Calculated properties

Task: estimate the HSE06 result for LuAgS<sub>2</sub> in #166.
Answer: calculated direct band gap 3.44 eV

Q: What does r2SCAN give for LiScIr<sub>2</sub> in #225?
A: The mean atomic volume is 14.6 Å^3/atom.

Q: What does PBEsol give for Sc<sub>4</sub>Ir<sub>7</sub>Si<sub>6</sub> in #229?
A: The heat of formation is -1.10 eV per atom.

Q: What does r²SCAN+U give for NiCo2O4 in P4122?
A: The heat of formation is -1.19 eV per atom.

Task: estimate the G₀W₀@r²SCAN result for PbHgF4 in I41/amd (start: r²SCAN).
Answer: minimum direct gap from r²SCAN-based G₀W₀ 4.90 eV and difference between the direct and fundamental band gaps (G0W0 from r2SCAN) 0.08 eV

Task: estimate the r2SCAN result for Li<sub>2</sub>GeAs<sub>2</sub> in #15.
Answer: calculated electronic band gap 0.13 eV

Q: What does r²SCAN+rVV10 give for K<sub>4</sub>SBr<sub>2</sub> in #166?
A: The calculated direct band gap is 2.48 eV.

Task: estimate the r2SCAN result for Bi<sub>2</sub>S<sub>3</sub> in #11.
Answer: magnetization M 0.00 μB/atom

Q: What does diffusion Monte Carlo on cohesion (with LDA's fixed nodes, against r²SCAN) give for CaBePH in P3m1?
A: The diffusion Monte Carlo correction to the cohesive energy is -0.19 eV per atom.

Task: estimate the r2SCAN result for CsRbO in #216.
Answer: heat of formation -1.04 eV per atom

Task: estimate the r2SCAN result for Cu<sub>2</sub>MgTiO<sub>4</sub> in #12.
Answer: bulk modulus B<sub>0</sub> 144 GPa

Q: What does r2SCAN give for LuY2H4 in Immm?
A: The heat of formation is -0.63 eV per atom.

Q: What does HSE06 give for Rb<sub>2</sub>SiO<sub>3</sub> in #63?
A: The calculated direct band gap is 5.17 eV and the crystallographic density D<sub>x</sub> is 3.67 g cm⁻³.

Task: estimate the r2SCAN result for IrSiP in Pmn21.
Answer: calculated electronic band gap 0.07 eV

Task: estimate the a study of an altermagnet's splitting in HSE06 (with r²SCAN's k-mesh correction) result for ramsdellite MnO<sub>2</sub> in #62.
Answer: HSE06 mean altermagnetic band splitting 0.036 eV

Task: estimate the r²SCAN+U result for V<sub>2</sub>O<sub>3</sub>F in #7.
Answer: calculated electronic band gap 0.44 eV

Q: What does r2SCAN give for VMn2As in Fm-3m?
A: The crystallographic density D<sub>x</sub> is 6.86 g cm⁻³, the energy above the lowest-energy combination of other phases is 273 meV atom⁻¹, the cohesive energy is 3.61 eV per atom and the electronic density of states at the Fermi level N(E<sub>F</sub>) is 0.89 per eV per atom.

Task: estimate the r2SCAN result for ScAlB in #164.
Answer: magnetization M 0.11 μB/atom

Q: What does r2SCAN give for CaNb<sub>2</sub>N<sub>2</sub> in #194?
A: The calculated electronic band gap is 0.00 eV.

Task: estimate the r2SCAN result for K<sub>2</sub>HgAs<sub>2</sub> in #60.
Answer: calculated electronic band gap 1.14 eV

Task: estimate the r2SCAN result for Y<sub>2</sub>CrRu<sub>3</sub> in #194.
Answer: heat of formation -0.23 eV per atom

Task: estimate the r2SCAN result for ScPd in #62.
Answer: heat of formation -0.89 eV per atom
Experiment gives ScPd (Pm-3m) a formation enthalpy of -179 kJ/mol.

Task: estimate the DD-r²SCANH with spin-orbit coupling result for IrSeBr in #62.
Answer: offset of the lowest direct gap above the band gap computed with DD-r²SCANH 0.05 eV

Task: estimate the r2SCAN result for AuVS<sub>2</sub> in #166.
Answer: maximum local magnetic moment 1.59 Bohr magnetons, magnetic polarization J 0.00 T and unsigned degree of spin polarisation at E<sub>F</sub> 0.0 %

Task: estimate the PBE result for Cu4FeS5 in I-4.
Answer: maximum local magnetic moment 2.32 Bohr magnetons, magnetic polarization J 0.13 T, unsigned degree of spin polarisation at E<sub>F</sub> 74 % and min(E<sub>non</sub>-FM) − E<sub>FM</sub> 39 meV per magnetic atom

Q: What does HSE06 give for ordered Cs<sub>0.5</sub>Li<sub>0.5</sub>Cl in #129?
A: The calculated electronic band gap is 6.36 eV.

Task: estimate the PBE result for K<sub>3</sub>VSe<sub>4</sub> in #161.
Answer: magnetization M 0.00 μB/atom

Q: What does r2SCAN give for Cs<sub>2</sub>CN<sub>2</sub> in #12?
A: The crystallographic density D<sub>x</sub> is 4.20 g cm⁻³, the energy above the lowest-energy combination of other phases is -265 meV atom⁻¹ and the cohesive energy is 4.27 eV per atom.

Task: estimate the r2SCAN result for ordered Ni<sub>3</sub>Ga<sub>0.5</sub>Al<sub>0.5</sub> in #123.
Answer: calculated electronic band gap 0.00 eV

Q: What does r²SCAN+D4 give for H7P3O5Cl2 in P1?
A: The crystallographic density D<sub>x</sub> is 1.80 g cm⁻³ and the energy above the lowest-energy combination of other phases is 80 meV atom⁻¹.

Q: What does r²SCAN+U give for MnRuF6 in R-3 (remark: the magnetic order is undecided)?
A: The magnetization M is 0.38 μB/atom.

Task: estimate the the RPA on formation and cohesion (on PBEsol's orbitals) result for CeTi<sub>2</sub>O<sub>6</sub> in #15 (remark: from hcp Ti).
Answer: energy of formation from the elements within the RPA -3.27 eV per atom
Experiment gives CeTi2O6 (C2/m) a formation enthalpy of -2949 kJ/mol, or -3.396 eV/atom (298 K, oxide melt drop solution calorimetry).